Simulation summary

Q: What does evGW@r2SCAN give for orthorhombic-I ZrO2 (space group Pbca, orthorhombic) (+4.5% [010]/[001] shear strain)?
A: The calculated lowest direct band-gap energy E_dir is 5.777 eV.
As measured, unstrained ZrO2 (monoclinic, P21/c) has a smallest direct gap of 5.3 eV (electron energy loss spectroscopy).

Task: estimate the SCAN+rVV10 result for ordered GaBr1.5I1.5 (space group P-6, hexagonal) (at 3 GPa).
Answer: cell volume per atom 31.3 Å^3/atom

Q: What does r²SCAN give for MnP-type PdSi (space group Pnma) (at 3 GPa)?
A: The density of states within about 0.2 eV of the Fermi energy is 0.230 states/eV per atom.

Task: estimate the MACE-MPA-0 (machine-learned potential) result for C1 In1 Nb1 Ti1 (space group P-3m1, trigonal) (at the lattice parameters of HfNbInC).
Answer: elastic stiffness coefficient c44 56.07 GPa, polycrystalline Poisson's ratio ν (Hill average) 0.226, longitudinal wave velocity of the polycrystalline aggregate 5.343 km s⁻¹, transverse sound velocity vt of the polycrystalline aggregate 3.181 km s⁻¹ and Debye temperature from elastic wave velocities 407.7 K

Q: What does TM give for O2 Pb1 (space group Fm-3m, cubic)?
A: The density of states within about 0.2 eV of the Fermi energy is 0.272 states/eV per atom and the average Fermi velocity is 2.086 10⁵ m/s.

Task: estimate the r²SCAN result for Pd1 Te5 (space group C2/m, monoclinic) (+2% isotropic strain within the (001) plane).
Answer: longest center-to-vertex distance in the Te coordination polyhedron 3.711 Å and perpendicular strain ε⊥ along the (001) normal -1.640 %

Q: What does DSH give for Ag1 Ba1 Hf1 Na1 S4 (space group P-42_1m, tetragonal)?
A: The calculated Eg is 3.48 eV.

Task: estimate the PBEsol result for Co1 Ga2 Mg1 Sr1 (space group P4/mmm, tetragonal) (ferromagnetic (110) planes stacked antiferromagnetically).
Answer: magnetic moment per atom 0.00 μB/atom